Computed values

Calculations on barium indate (space group P4/mmm, tetragonal) with SevenNet-l3i5 (machine-learned potential) yield a mean atomic volume of 17 Å^3/atom. Experimentally, Ba2In2O5 (Ima2) has a volume of 16.97 Å³/atom (diffraction).
Calculations on Cs2NaTa3O9 (space group P-3m1, trigonal) with r²SCAN+D3(BJ)-ATM yield a mean atomic volume of 13 Å^3/atom.
Calculations on PoTeSe4 (space group P2/m, monoclinic) with PET-MAD-S 1.6+D3(BJ) (machine-learned potential) yield a mean atomic volume of 28 Å^3/atom.
With OFR2, we obtain for NiPtSb2 (space group P-3m1, trigonal) a mean atomic volume of 19 Å^3/atom.
Calculations on NbRuIrCo (space group Pmmm, orthorhombic) (at 6 GPa) with HSE yield a mean atomic volume of 13 Å^3/atom.
Calculations on TaRh2Zn (space group I4/mmm, tetragonal) with PET-OMAD-S (machine-learned potential) yield a mean atomic volume of 14 Å^3/atom.
Calculations on NaHClF (space group Pmn21, orthorhombic) with r²SCAN yield a mean atomic volume of 16 Å^3/atom.
Calculations on elpasolite Cs2KInF6 (space group Fm-3m, cubic) with LDA yield a mean atomic volume of 18 Å^3/atom.
With SevenNet-0 (machine-learned potential), we obtain for Ta5Pt (space group C2/m) a mean atomic volume of 18 Å^3/atom.
With SCAN+rVV10, we obtain for gamma-triphosphorus pentanitride (uniaxial strain ∥ [100]: -1%) a mean atomic volume of 9 Å^3/atom. In experiments on unstrained P3N5 (Imm2), the volume is 9.25 Å³/atom (diffraction).
Calculations on Ni3PdIn4 (space group Im-3m, cubic) with MACE-MPA-0 (machine-learned potential) yield a mean atomic volume of 16 Å^3/atom.
With GGA-PBEsol, we obtain for CuYGeS4 (space group I-4) a mean atomic volume of 20 Å^3/atom.
With LDA, we obtain for MgHg2ZnSe4 (space group R3m, rhombohedral) (uniaxial strain ∥ [0001]: +0.8%) a mean atomic volume of 26 Å^3/atom.
Calculations on WPtCu (space group P-6m2) with r²SCAN yield a mean atomic volume of 14 Å^3/atom.
Calculations on Ge3Sn2S3Se2 (space group R3m, rhombohedral) (at 2 GPa) with PET-OMAD-S (machine-learned potential) yield a mean atomic volume of 21 Å^3/atom.
Calculations on Si4GeSn3 (space group Cmm2, orthorhombic) (+3% (001) biaxial strain) with GGA-PBEsol yield a mean atomic volume of 26 Å^3/atom.
With GGA-PBEsol, we obtain for MoRu4Co (space group R3) (-0.8% biaxial strain in the (0001) plane) a mean atomic volume of 13 Å^3/atom.
Calculations on YAuOS (space group R-3m) with HSE yield a mean atomic volume of 17 Å^3/atom.
Calculations on Zn2Sn2BiP2As (space group C2, monoclinic) with GGA-PBEsol yield a mean atomic volume of 25 Å^3/atom.
With r²SCAN0, we obtain for antiperovskite Ca3SnO a mean atomic volume of 22 Å^3/atom. When it is measured, the volume is 22.59 Å³/atom (diffraction).
Calculations on Y2Pt2Au (space group Immm, orthorhombic) with BEEF-vdW yield a mean atomic volume of 22 Å^3/atom.
Calculations on In3GaP3Sb (space group R3m) (+1.5% uniaxial strain along [1-100]) with HSE yield a mean atomic volume of 27 Å^3/atom.
With MACE-MPA-0 (machine-learned potential), we obtain for Rb2Ag2TiSe4 (space group C222, orthorhombic) a mean atomic volume of 31 Å^3/atom.
With r²SCAN, we obtain for CsRbOsO2F4 (space group Cm, monoclinic) a mean atomic volume of 18 Å^3/atom.